Simulation summary

Formula  Symmetry  System  experiment  Theory  Remark  Result
rhombohedral Zn3InGaO6  R3m  -  -  HSE06  -  theoretical smallest valence-to-conduction band separation at the same k-point 2.80 eV
monoclinic MnV2O7  C2  element: H  -  r2SCAN  -  interstitial hydrogen storage capacity 198 mAh/g; maximum lattice strain upon complete hydrogen intercalation 11.3 %
Co(OH)Cl  P63mc  -  -  r²SCAN+rVV10  -  D_calc 3.80 g cm⁻³; E_compound − E_competing phases 23 meV atom⁻¹; E_coh 3.97 eV atom⁻¹
double perovskite Cs2NaScF6  -  -  -  r²SCAN, Reuss's bound at 300 K  -  Reuss bulk modulus K_R at 300 K (r2SCAN) 35 GPa
rhombohedral NiF3 (nickel trifluoride)  R-3  -  -  r2SCAN  -  net magnetic moment μ 0.25 μB/atom
triclinic Li6Ni13Si6O32  P-1  -  -  r²SCAN+U  the magnetic order is undecided  largest atom-resolved magnetic moment 1.68 μB; magnetization 0.41 T; magnitude of the spin polarization at the Fermi level 100 %
MoOsB  Pnma  -  -  r2SCAN  -  bulk modulus B 338 GPa
trigonal Sc3Cu2Sn3  P3m1  non-spin-polarized  -  r2SCAN  -  atomic volume 21.5 A^3/atom
hexagonal ScVC2  P63/mmc  -  -  r2SCAN  -  modulus of rigidity 151 GPa; Young's modulus (Y) 367 GPa
orthorhombic K4CrAgSb2  Pmma  -  -  r2SCAN  -  atomic volume 34.6 A^3/atom
triclinic Li3MgNbO5  P-1  -  -  r²SCAN+U  -  net magnetic moment μ 0.00 μB/atom
orthorhombic Cs2AgIBr2  Pnma  -  band gap = 3.53 eV (powder, UV-vis absorption)  HSEsol  -  theoretical band gap 3.84 eV
BI3  P63/m  -  volume = 38.96 Å³/atom (diffraction)  r2SCAN  -  atomic volume 42.5 A^3/atom
PtSnF6  R-3  -  -  r2SCAN  -  atomic volume 14.3 A^3/atom
trigonal Ni2Ga3Bi  P-3m1  non-spin-polarized  -  r2SCAN  -  atomic volume 17.6 A^3/atom
monoclinic (PH4)(PF3)2(PO2F2)  C2  -  -  r²SCAN+rVV10  -  atomic volume 12.9 A^3/atom
NbMn2H7  Cc  -  -  r2SCAN  -  net magnetic moment μ 0.00 μB/atom
rhombohedral Cu2TcBr6  R-3  -  -  r²SCAN+rVV10  -  formation energy -0.48 eV atom⁻¹
monoclinic MgFeOCl3  P21/m  -  -  r²SCAN+U+rVV10  -  D_calc 2.86 g cm⁻³; E_compound − E_competing phases 48 meV atom⁻¹
orthorhombic Ni2Ir2Be3B  Cmmm  -  -  PBE  -  D_calc 11.44 g cm⁻³; E_compound − E_competing phases 53 meV atom⁻¹; E_coh 5.65 eV atom⁻¹; DOS at E_F 0.17 per eV per atom
rhombohedral Hf2Co17  R-3m  -  -  r2SCAN  -  largest atom-resolved magnetic moment 1.91 μB; magnetization 1.42 T; magnitude of the spin polarization at the Fermi level 50 %; magnetic energy difference ΔE = E_other − E_FM (lowest-energy other order) 104 meV per magnetic atom
rhombohedral Bi2Mn2Se5  R-3m  transition: Néel  -  r²SCAN fit to orders  -  Weiss temperature θ from a fit to spin-configuration energies -1844 K
rhombohedral NaEu2BiO6  R3  -  -  r²SCAN+rVV10  -  D_calc 7.24 g cm⁻³; E_coh 4.78 eV atom⁻¹
orthorhombic Sr3Sn5  Cmcm  -  -  PBE  -  net magnetic moment μ 0.00 μB/atom
hexagonal ThIBr  P63/mmc  -  -  r²SCAN+rVV10  -  net magnetic moment μ 0.00 μB/atom
monoclinic Mn5B16  P2/m  -  -  r2SCAN  -  formation energy -0.23 eV atom⁻¹
Zr2Ni3Ge  P63/mmc  -  -  r2SCAN  -  formation energy -0.55 eV atom⁻¹
hexagonal thulium hydroxide  -  -  density = 6.28 g/cm³  optB86b-vdW  -  D_calc 6.36 g cm⁻³; E_compound − E_competing phases 0 meV atom⁻¹
orthorhombic WNiB  Pnma  -  -  PBE  -  bulk modulus B 314 GPa
trigonal CuNb2S4  P3m1  -  -  r²SCAN+rVV10  -  largest atom-resolved magnetic moment 0.08 μB; magnetization 0.01 T; magnitude of the spin polarization at the Fermi level 14 %
SbSeI  C2/m  -  -  derived from diffusion Monte Carlo on cohesion (with LDA's fixed nodes, against r²SCAN+rVV10)  -  downward DMC correction to the cohesive energy 0.21 eV atom⁻¹
tetragonal GdCu4Al8  I4/mmm  -  -  r2SCAN  -  largest atom-resolved magnetic moment 7.14 μB; magnetization 0.00 T; magnitude of the spin polarization at the Fermi level 0.0 %; magnetic energy difference ΔE = E_other − E_FM (lowest-energy other order) -5 meV per magnetic atom